Computed values

Q: What does PBE+U give for 3R-CuLaO2 (under 4 GPa)?
A: The volume is 18.0 Å³ per atom.
When CuLaO2 (R-3m) at ambient pressure is measured, the volume is 18.10 Å³/atom (diffraction).

Q: What does PBE give for GaBAs2 (No. 115) (-1.2% uniaxial strain parallel to [110])?
A: The volume is 18.5 Å³ per atom.

Task: estimate the LDA result for In2AlN3 (Imm2).
Answer: volume 13.4 Å³ per atom

Task: estimate the MS2 result for rock-salt magnesium sulfide.
Answer: volume 17.5 Å³ per atom
Experiment gives it a volume of 17.61 Å³/atom (diffraction).

Q: What does PBE+D3(BJ) give for 2H-tin disulfide (-1.5% uniaxial strain parallel to [1-100])?
A: The volume is 22.4 Å³ per atom.

Task: estimate the PBE result for rock-salt lead telluride (No. 225) ((001) plane strained biaxially by +1.5%).
Answer: volume 36.3 Å³ per atom
Measurements on unstrained PbTe (Fm-3m) find a volume of 29.18 Å³/atom (diffraction).

Task: estimate the PET-OMAD-S (machine-learned potential) result for antifluorite magnesium germanide (No. 225) (under 3 GPa).
Answer: volume 20.3 Å³ per atom

Q: What does PET-OMAD-S (machine-learned potential) give for wurtzite AlN (P63mc) (+4.5% biaxial strain in the (0001) plane)?
A: The volume is 11.0 Å³ per atom.
In the lab, unstrained AlN (P63mc) shows a volume of 10.43 Å³/atom (diffraction).

Task: estimate the PBEsol result for L12 Ir3Ta.
Answer: volume 14.7 Å³ per atom
Experimentally, it has a volume of 14.70 Å³/atom (diffraction).

Task: estimate the PBE+D3 result for Lu (P63/mmc) (at 1 GPa).
Answer: volume 27.2 Å³ per atom
In experiments on Lu (P63/mmc) at ambient pressure, the volume is 29.50 Å³/atom (diffraction).

Task: estimate the PET-OMAD-S (machine-learned potential) result for ZrOs (Pm-3m).
Answer: volume 17.1 Å³ per atom
In the lab, it shows a volume of 17.37 Å³/atom (diffraction).

Q: What does AM05 give for stumpflite (PtSb)?
A: The volume is 20.9 Å³ per atom.
In the lab, it shows a volume of 20.20 Å³/atom (diffraction).

Task: estimate the vdW-DF result for cubic BaF2 (Fm-3m) (+2.4% uniaxial strain along [001]).
Answer: volume 20.6 Å³ per atom
Experiment gives unstrained BaF2 (Fm-3m) a volume of 19.86 Å³/atom (diffraction).

Q: What does rev-vdW-DF2 give for c-boron nitride?
A: The volume is 5.9 Å³ per atom.
When BN (F-43m) is measured, the volume is 5.91 Å³/atom (diffraction).

Task: estimate the rev-vdW-DF2 result for face-centered cubic iridium (under 10 GPa).
Answer: volume 14.0 Å³ per atom
When Ir (Fm-3m) at ambient pressure is measured, the volume is 14.15 Å³/atom (diffraction).

Q: What does PBEsol give for cubic lanthanum dihydride?
A: The volume is 14.6 Å³ per atom.
Measurements on LaH2 (Fm-3m) find a volume of 15.00 Å³/atom (diffraction).

Task: estimate the PBEsol result for MgZn2Te3 (magnesium zinc telluride) (No. 119).
Answer: volume 29.7 Å³ per atom

Q: What does PBEsol give for CaC2-type lanthanum dicarbide ((001) plane strained biaxially by +2%)?
A: The volume is 17.1 Å³ per atom.
In the lab, unstrained LaC2 (I4/mmm) shows a volume of 16.95 Å³/atom (diffraction).

Task: estimate the PBEsol result for ordered Mg0.5Zn0.5Se (No. 156).
Answer: volume 24.3 Å³ per atom

Task: estimate the PET-MAD-S 1.6 (machine-learned potential) result for B2 IrAl (Pm-3m) (at 2 GPa).
Answer: volume 13.3 Å³ per atom

Task: estimate the MACE-MPA-0 (machine-learned potential) result for CsSnP (cesium tin phosphide) (No. 129).
Answer: volume 44.2 Å³ per atom

Q: What does PBE give for PbF2 (lead fluoride) (No. 225)?
A: The volume is 17.9 Å³ per atom.
As measured, it has a volume of 18.02 Å³/atom (diffraction).

Q: What does PET-OMAD-S (machine-learned potential) give for L12 scandium trialuminide?
A: The volume is 16.9 Å³ per atom.

Task: estimate the RPBE result for ZnTe (F-43m).
Answer: volume 30.8 Å³ per atom
In the lab, it shows a volume of 28.22 Å³/atom (diffraction).

Task: estimate the PBEsol result for alpha-GeTe (R3m) (+2% biaxial strain in the (0001) plane).
Answer: volume 26.8 Å³ per atom
In the lab, unstrained GeTe (Fm-3m) shows a volume of 27.27 Å³/atom (diffraction).

Q: What does r2SCAN+SOC give for TiTaWAl5 (P4/mmm)?
A: The volume is 15.7 Å³ per atom.

Q: What does PBEsol give for rock-salt zirconium nitride?
A: The volume is 11.8 Å³ per atom.
Experiment gives ZrN (Fm-3m) a volume of 11.99 Å³/atom (diffraction).

Task: estimate the PBEsol result for O3-RhNaO2 (No. 166).
Answer: volume 10.7 Å³ per atom
Measurements on it find a volume of 10.75 Å³/atom (diffraction).

Q: What does PBE give for ordered Sn0.5Si0.5C (No. 115)?
A: The volume is 13.2 Å³ per atom.

Task: estimate the PBE result for rock-salt lead selenide (No. 225) ((001) plane strained biaxially by +2.25%).
Answer: volume 31.5 Å³ per atom
Experimentally, unstrained PbSe (Fm-3m) has a volume of 28.45 Å³/atom (120 K, diffraction).

Task: estimate the PBE result for SnAs (I4mm).
Answer: volume 25.6 Å³ per atom

Task: estimate the GFN1-xTB (tight binding) result for B2NP (No. 115) ((001) plane strained biaxially by -0.5%).
Answer: volume 8.7 Å³ per atom